Calculated properties

Task: estimate the r2SCAN result for antiperovskite SnSm₃C.
Answer: ΔE_f -0.67 eV/atom

Task: estimate the r2SCAN result for antiperovskite TlSc₃C.
Answer: ΔE_f -0.76 eV/atom

Task: estimate the r2SCAN result for cubic Tl₃Ca (Pm-3m).
Answer: ΔE_f -0.28 eV/atom

Task: estimate the r2SCAN result for cubic PbCdPt (F-43m).
Answer: ΔE_f -0.30 eV/atom

Task: estimate the HSE06 result for orthorhombic SnCa₃H₂ (Cmcm).
Answer: ΔE_f -0.69 eV/atom

Q: What does r2SCAN+D4 give for Cu2ZrCl6 (C2)?
A: The ΔE_f is -1.47 eV/atom.

Task: estimate the rev-vdW-DF2 result for rhombohedral LiOCN (lithium cyanate) (R3m).
Answer: ΔE_f -1.06 eV/atom

Q: What does r2SCAN give for monoclinic NaSbP₂S₆ (P2₁)?
A: The ΔE_f is -0.52 eV/atom.

Task: estimate the r2SCAN result for LaNiBi (F-43m).
Answer: ΔE_f -0.76 eV/atom

Q: What does r2SCAN give for KGaGe (P4/nmm)?
A: The ΔE_f is -0.22 eV/atom.

Q: What does r2SCAN give for monoclinic SrHfP₂O₈ (C2/m)?
A: The ΔE_f is -3.08 eV/atom.

Q: What does r2SCAN give for monoclinic TiCuKS₃ (C2/m)?
A: The ΔE_f is -1.20 eV/atom.

Task: estimate the r2SCAN result for monoclinic Ni₂Mn₂LiP₁₂ (Cm) (NM calculation).
Answer: ΔE_f -0.37 eV/atom

Q: What does r2SCAN+D4 give for trigonal NbTaSe₂Cl₂ (P3m1)?
A: The ΔE_f is -1.26 eV/atom.

Task: estimate the r2SCAN result for hexagonal Pd₂RhLi₃ (P-6m2).
Answer: ΔE_f -0.33 eV/atom

Q: What does r2SCAN give for orthorhombic AlGaZn (Cmcm)?
A: The ΔE_f is 0.14 eV/atom.

Task: estimate the r2SCAN result for hexagonal PaLa₂KO₆ (P6₃/mmc).
Answer: ΔE_f -3.52 eV/atom

Q: What does r2SCAN+rVV10 give for ThSi2 (P6/mmm)?
A: The ΔE_f is -0.65 eV/atom.
In experiments on it, the formation enthalpy is -174.1 kJ/mol (hexagonal, 298 K).

Task: estimate the r2SCAN+U result for monoclinic IrNiSr₂O₆ (C2/m).
Answer: ΔE_f -2.01 eV/atom

Q: What does r2SCAN give for monoclinic Al₂Se₃ (aluminum selenide) (Cc)?
A: The ΔE_f is -1.01 eV/atom.
As measured, it has a formation enthalpy of -566.8 kJ/mol (powder, 298 K, tabulated standard enthalpy of formation).

Task: estimate the r2SCAN result for BaCdO2 (Cmc21).
Answer: ΔE_f -2.00 eV/atom

Q: What does r2SCAN+rVV10 give for monoclinic H₅O₂F (C2/m)?
A: The ΔE_f is -1.21 eV/atom.

Q: What does r2SCAN+rVV10 give for Be2BP5O16 (P2)?
A: The ΔE_f is -2.50 eV/atom.

Task: estimate the r2SCAN result for Hf2TiSb (I4/mcm).
Answer: ΔE_f -0.41 eV/atom

Task: estimate the HSE06+D3 result for monoclinic RbSbO₂ (P2₁/m).
Answer: ΔE_f -1.51 eV/atom

Q: What does r2SCAN+D4 give for monoclinic ScHO (P2₁/c)?
A: The ΔE_f is -2.41 eV/atom.

Q: What does r2SCAN+D4 give for orthorhombic I₂O₅ (iodine pentoxide) (Pbcn)?
A: The ΔE_f is -0.23 eV/atom.
Experiment gives I2O5 (P21/c) a formation enthalpy of -158.1 kJ/mol (298 K).

Q: What does r2SCAN give for monoclinic Ti₂HoNaO₆ (Pm)?
A: The ΔE_f is -3.34 eV/atom.

Q: What does r2SCAN+D4 give for NbSBr3 (P63/m)?
A: The ΔE_f is -0.89 eV/atom.

Task: estimate the r2SCAN+rVV10 result for orthorhombic NbKB₂O₆ (Pmn2₁).
Answer: ΔE_f -2.72 eV/atom

Q: What does r2SCAN give for cubic CaB₆ (calcium hexaboride) (Pm-3m)?
A: The ΔE_f is -0.48 eV/atom.
Experimentally, it has a formation enthalpy of -28.6 kcal/mol, or -0.177 eV/atom (298 K).

Q: What does r2SCAN give for triclinic VH₂BO₅ (P-1)?
A: The ΔE_f is -1.98 eV/atom.